Simulation summary

Pt$_{3}$Cs$_{2}$Ge$_{3}$ (Cmcm, orthorhombic) by r2SCAN -> formation energy per atom -0.42 eV/atom
NbTaTi$_{2}$HfC$_{5}$ (Cm, monoclinic), dilute solid solution of copper by r2SCAN -> enthalpy of solution of Cu 2.75 eV, dissolution energy of copper at saturation 2.75 eV, misfit volume of Cu 8.5 Å3
AgAuSe (C2/m), (001) surface by r2SCAN (remark: may be polar) -> surface energy per unit area 0.32 J/m²
Al$_{28}$MgO$_{42}$ (P3, trigonal) by HSE06 -> computed VBM–CBM gap 2.43 eV
TaInNiMgO$_{6}$ (R3, rhombohedral) by r2SCAN -> formation energy per atom -2.38 eV/atom
InY$_{3}$Se$_{6}$ (Pnnm, orthorhombic) by r2SCAN -> mass density 5.81 g/cc, E$_{hull}$ (compound itself excluded from the hull) 32 meV per atom, E$_{coh}$ per atom 4.78 eV/atom
(113) Ru$_{2}$MnV$_{4}$Ti surface (P4/mmm, tetragonal) by r2SCAN -> electron work function 3.72 eV
sulfuryl difluoride (Fmm2, orthorhombic) by r2SCAN+rVV10 -> volume per atom 13.6 Å³/atom
Bi$_{2}$Te$_{2}$S (R$\bar{3}$m, rhombohedral) by HSE06+D3 -> computed direct gap E$_{g}$^dir 0.44 eV, computed band-gap energy (incl. SOC) 0.42 eV, mass density 7.94 g/cc, E$_{hull}$ (compound itself excluded from the hull) -6 meV per atom; vs experiment: band gap 0.22 eV (polycrystal, from the Seebeck coefficient against temperature), density 7.581 g/cm³ (tetradymite, natural mineral)
Ni$_{4}$NbAs$_{2}$ (P4$_{2}$/mnm, tetragonal) by r2SCAN -> net magnetization 0.00 μB per atom
talc-1A (Mg$_{3}$Si$_{4}$O$_{12}$H$_{2}$) by r2SCAN -> formation energy per atom -2.81 eV/atom; vs experiment: formation enthalpy -5897.4 kJ/mol (talc, 298 K, from the elements, adjusted for consistency with phase equilibria)
Co2RhPt (P4/mmm) by r2SCAN -> computed VBM–CBM gap 0.00 eV
Hf$_{2}$Te (C2/m, monoclinic), non-spin-polarized by r2SCAN -> volume per atom 24.1 Å³/atom
(110) AlIr$_{2}$Sc surface (Fm$\bar{3}$m, cubic) by r2SCAN -> electron work function 4.39 eV
actinium(III) iodide (P$\bar{3}$1m, trigonal), non-spin-polarized by r2SCAN+rVV10 -> formation energy per atom -1.73 eV/atom
Sc3Zr4Ir4Cu3Sn3Sb4 (C2), (201) surface by r2SCAN (remark: may be polar) -> surface energy per unit area 1.71 J/m²
ReScBa$_{2}$O$_{6}$ (Fm$\bar{3}$m, cubic) by r2SCAN -> K$_{0}$ 166 GPa
(100) AlPdLi$_{2}$ surface (F$\bar{4}$3m, cubic) by r2SCAN -> surface energy per unit area 1.09 J/m²
(211) Ni$_{3}$Sc$_{5}$ surface (P4/ncc, tetragonal) by r2SCAN -> r2SCAN energy change on adsorption of CH$_{4}$ without dissociation -0.25 eV
Ti$_{6}$Sc$_{2}$Co$_{2}$Sr$_{15}$O$_{35}$ (P$\bar{1}$, triclinic) by r2SCAN -> computed VBM–CBM gap 0.42 eV
(301) Pt$_{8}$Fe surface (I4/mmm, tetragonal), slab: large by RPBE -> adsorption energy of atomic hydrogen at the GGA-RPBE level -0.35 eV, adsorption energy of atomic oxygen at the GGA-RPBE level 1.15 eV, ΔE_H* − ΔE_O* (RPBE) -1.50 eV
Bi$_{2}$LiNaSe$_{4}$ (R$\bar{3}$m, rhombohedral) by r2SCAN+rVV10 -> mass density 6.31 g/cc, E$_{hull}$ (compound itself excluded from the hull) 1 meV per atom, E$_{coh}$ per atom 3.17 eV/atom
NiAs-type PbPt by r2SCAN -> formation energy per atom -0.31 eV/atom; vs experiment: formation enthalpy -69 kJ/mol, or -0.36 eV per atom (give or take 0.034, by direct synthesis calorimetry)
In7GaAl8As16 (P-4) by r2SCAN -> formation energy per atom -0.51 eV/atom